First-principles data

* Zr₄Ga₂BC (space group P2/m, No. 10): DFT-HSE06 DOS near EF (about ±0.4 eV) 0.392 states/eV per atom
* Fe2Co2PtNi (space group P3m1), neutral Ni-on-Co antisite (11-fold site), 36-atom cell: DFT-PBEsol DOS near EF (about ±0.4 eV) 0.749 states/eV per atom, spin polarisation near the Fermi level -26.20 %, net μ_spin per cell 56.69 μB, highest spin magnetic moment among all atomic sites 2.804 μB
* Rh₂ZnGe (space group Fm-3m, No. 225), neutral Ge antisite on the Zn site (GeZn), simulation box of 32 atoms: DFT-PBEsol DOS near EF (about ±0.4 eV) 0.554 states/eV per atom
* MoSi (space group P4/nmm, No. 129), neutral H in an interstitial position (Hᵢ), simulation box of 32 atoms: r2SCAN+D3(BJ) DOS near EF (about ±0.4 eV) 0.333 states/eV per atom
* PbRu₂TiO₆ (space group R3, No. 146): DFT-r2SCAN DOS near EF (about ±0.4 eV) 0.408 states/eV per atom, spin polarisation near the Fermi level -78.35 %, highest spin magnetic moment among all atomic sites 0.802 μB
* TaVSi (space group P-62m, No. 189), neutral vanadium antisite on the Ta site, simulation box of 27 atoms: optB88-vdW DOS near EF (about ±0.4 eV) 0.863 states/eV per atom, spin polarisation near the Fermi level -9.74 %, net μ_spin per cell 7.025 μB, highest spin magnetic moment among all atomic sites 0.732 μB
* IrRhCo₂ (space group I-4m2, No. 119), Ni substitutional on Rh (NiRh), on 1 of 9 sublattice sites: DFT-r2SCAN DOS near EF (about ±0.4 eV) 1.090 states/eV per atom, spin polarisation near the Fermi level -17.20 %, net μ_spin per cell 41.05 μB, highest spin magnetic moment among all atomic sites 2.006 μB
* TaRhAl2 (space group P4/mmm), Hf substituting for Ta, 1 in 8: TPSS DOS near EF (about ±0.4 eV) 0.330 states/eV per atom
* Li₂IrCl₆ (space group R-3, No. 148): DFT (LDA) DOS near EF (about ±0.4 eV) 0.650 states/eV per atom, spin polarisation near the Fermi level -15.90 %, highest spin magnetic moment among all atomic sites 0.334 μB
* Fe₂P (space group Pnma, No. 62): DFT-PBEsol DOS near EF (about ±0.4 eV) 1.013 states/eV per atom, spin polarisation near the Fermi level -1.88 %, highest spin magnetic moment among all atomic sites 1.386 μB; vs observed: Fe2P (P-62m): ordered moment 1.7 μB (single crystal, for Fe, 77 K, polarized neutron diffraction at liquid-nitrogen temperature)
* Zr₂Zn₃ (space group P4/mbm, No. 127), neutral Zr vacancy (VZr), simulation box of 30 atoms: DFT-HSE06 DOS near EF (about ±0.4 eV) 0.476 states/eV per atom
* In4AlN2As3 (space group P1), neutral N interstitial, 30-atom cell: DFT-PBEsol DOS near EF (about ±0.4 eV) 0.233 states/eV per atom
* WRh₃ (space group P6₃/mmc, No. 194): r2SCAN+rVV10 DOS near EF (about ±0.4 eV) 0.676 states/eV per atom
* Nb₆Mo₅Al (space group C2/m, No. 12): DFT-PBEsol DOS near EF (about ±0.4 eV) 0.649 states/eV per atom
* Hf₂Zr₄CN₅ (space group Pmmm, No. 47), neutral Zr vacancy (VZr) (site 1 of 3), simulation box of 48 atoms: N12 DOS near EF (about ±0.4 eV) 0.289 states/eV per atom
* Hf₂Ti₂VN₅ (space group R-3m, No. 166), P substitutional on N (P_N) (next to 6 Hf), doped with 6.67% phosphorus: DFT-PBEsol (remark: doubtful: the cells may be in different spin or electronic states, so their differences needn't come from the stated change) DOS near EF (about ±0.4 eV) 0.483 states/eV per atom
* ordered BaMg₀.₅Zn₁.₅Ga₂ (space group P-4m2, No. 115), neutral Ga vacancy (VGa) (site 1 of 3), simulation box of 30 atoms: DFT-r2SCAN DOS near EF (about ±0.4 eV) 0.483 states/eV per atom
* WPd₂Ag (space group P4/mmm, No. 123), neutral Ag antisite on the Pd site (AgPd), simulation box of 32 atoms: DFT-r2SCAN DOS near EF (about ±0.4 eV) 0.512 states/eV per atom
* CaSc₄Se₅ (space group C2/m, No. 12): DFT (LDA) DOS near EF (about ±0.4 eV) 0.485 states/eV per atom
* MnGaGe (space group P4/nmm), Zn substituting for Ga, 1 in 8: DFT-PBEsol DOS near EF (about ±0.4 eV) 0.548 states/eV per atom, spin polarisation near the Fermi level -30.81 %, net μ_spin per cell 14.81 μB, highest spin magnetic moment among all atomic sites 1.921 μB
* CoFeNiO₄ (space group Imma, No. 74), Zn substitutional on Ni (ZnNi), on 1 of 4 sublattice sites: DFT-PBEsol (remark: doubtful) DOS near EF (about ±0.4 eV) 0.379 states/eV per atom, spin polarisation near the Fermi level -35.58 %, net μ_spin per cell 14 μB, highest spin magnetic moment among all atomic sites 3.339 μB
* gamma-Fe, substitutional Co impurity (CoFe), doped with 6.25% cobalt: DFT-r2SCAN DOS near EF (about ±0.4 eV) 0.873 states/eV per atom, spin polarisation near the Fermi level -70.30 %, net μ_spin per cell 44.08 μB, highest spin magnetic moment among all atomic sites 2.921 μB
* CoNi₃GeSi₃ (space group R3, No. 146), Sn substitutional on Ge (SnGe), on 1 of 4 sublattice sites: DFT-PBEsol DOS near EF (about ±0.4 eV) 0.374 states/eV per atom
* A15 Cr₃Ge, Au substitutional on Cr (AuCr), on 1 of 24 sublattice sites: DFT (LDA) DOS near EF (about ±0.4 eV) 0.873 states/eV per atom